First-principles data

We ran HSE03 on SrSn2Se3 (Immm) (+2.4% uniaxial strain along [010]) and found that its theoretical smallest direct gap is 1.074 eV.
We ran PBEsol+D3 on KCN5O2 (Cc) and found that its theoretical smallest direct gap is 2.819 eV.
We ran HSEsol on AgCuIn2Se4 (I-42m) and found that its theoretical smallest direct gap is 0.505 eV. Experimentally, AgCuIn2Se4 (alloy, I-42d) has a band gap of 1.09 eV (film, 300 K, optical transmission).
When chalcopyrite AgAlS$_2$ is calculated with HSE06, the theoretical smallest direct gap is 3.180 eV. Experiment gives AgAlS2 (I-42d) a band gap of 3.19 eV (single crystal, 300 K, thermoreflectance).
We ran r2SCAN+D3(BJ) on S7 Se1 Ti2 Zr2 (P3m1) (remark: doubtful: the gap is so narrow that the bands may be crossed or inverted) and found that its theoretical smallest direct gap is 0.195 eV.
We ran GLLB-SC on Cs4 Cu1 Rb1 Sb2 (R$\bar{3}$m) (ε_[1$\bar{1}$00] = +2%, uniaxial) and found that its theoretical smallest direct gap is 2.523 eV.
We ran HISS+SOC on Pb3Hg2S5 (I4/mmm) and found that its theoretical smallest direct gap is 0.812 eV and its hole mass (harmonic mean over directions) is 0.331 m_e.
We ran SCAN on TlI-type SnS (ε_[010] = +1.6%, uniaxial) (remark: doubtful: the k-points may have missed a band edge, or a crossing of bands) and found that its theoretical smallest direct gap is 0.963 eV. Experiment gives unstrained SnS (alpha-SnS, orthorhombic Pnma) a smallest direct gap of 1.39 eV (single crystal, 27 K, spectroscopic ellipsometry).